Simulation summary

When cubic In1 Ru1 Y3 in No. 221 is calculated with r2SCAN, the volume is 29 A^3/atom.

When tetragonal Fe13 Rh3 in No. 123 is calculated with r2SCAN, the volume is 12 A^3/atom.

We ran r2SCAN on Zr3Fe4Ge4 in Immm and found that its volume is 16 A^3/atom.

When trigonal Ag2 Ca1 Te2 in No. 164 is calculated with r²SCAN+rVV10, the volume is 27 A^3/atom.

Experimentally, Mn1 O6 Sm2 Ti1 (P21/c) has a volume of 12.14 Å³/atom (diffraction). When monoclinic Mn1 O6 Sm2 Ti1 in No. 14 is calculated with r²SCAN+U, the volume is 12 A^3/atom.

Measurements on ThP (Fm-3m) find a volume of 24.80 Å³/atom (diffraction). We ran PBEsol on ThP in Fm-3m and found that its volume is 24 A^3/atom.

We ran r²SCAN+rVV10 on tetragonal As2 Pd2 Sr1 in No. 139 and found that its volume is 20 A^3/atom.

When tetragonal La1 Mn1 Si1 in No. 129 is calculated with revTPSS, the volume is 20 A^3/atom.

When cubic Er1 F6 Rb3 in No. 225 is calculated with r²SCAN+rVV10, the volume is 21 A^3/atom.

Experiment gives C2 Mn5 (C2/c) a volume of 9.66 Å³/atom (298 K, diffraction). When monoclinic C2 Mn5 in No. 15 is calculated with r2SCAN, the volume is 10 A^3/atom.

When tetragonal Sr1 Te2 in No. 140 is calculated with r2SCAN, the volume is 35 A^3/atom.

When trigonal Ca1 I6 Th1 in No. 163 is calculated with r²SCAN+rVV10, the volume is 45 A^3/atom.